{"compound": "γ-indium(II) selenide", "system": "pressure: 4.5 GPa", "method": "vdW-DF2", "remark": "without LO-TO splitting", "highest-frequency Γ mode without LO–TO splitting [1/cm]": 221, "experiment": "InSe (gamma (layered), R3m) at ambient pressure: highest zone-centre phonon = 227 cm⁻¹ (Raman)"}
{"compound": "orthorhombic AuAsH4", "space_group": "#65", "system": "pressure: 4.5 GPa", "method": "PBE+D3(BJ)", "cell volume per atom [Å3/atom]": 9}
{"compound": "orthorhombic FeGe2 (iron digermanide)", "space_group": "#69", "system": "pressure: 5 GPa", "method": "PBEsol", "lattice parameter a [angstrom]": 4.837, "lattice parameter b [angstrom]": 8.145, "unit cell dimension c [angstrom]": 8.160, "density ρ [g/cm^3]": 8.310, "avg. NN distance rNN [angstrom]": 2.466, "shortest Fe–neighbor distance in the first coordination shell [angstrom]": 2.419, "experiment": "FeGe2 (tetragonal, I4/mcm) at ambient pressure: density = 7.7 g/cm³"}
{"compound": "tetragonal NaMgAs", "space_group": "#129", "method": "PBE0@PBE", "calculated minimum direct energy gap [eV]": 2.288}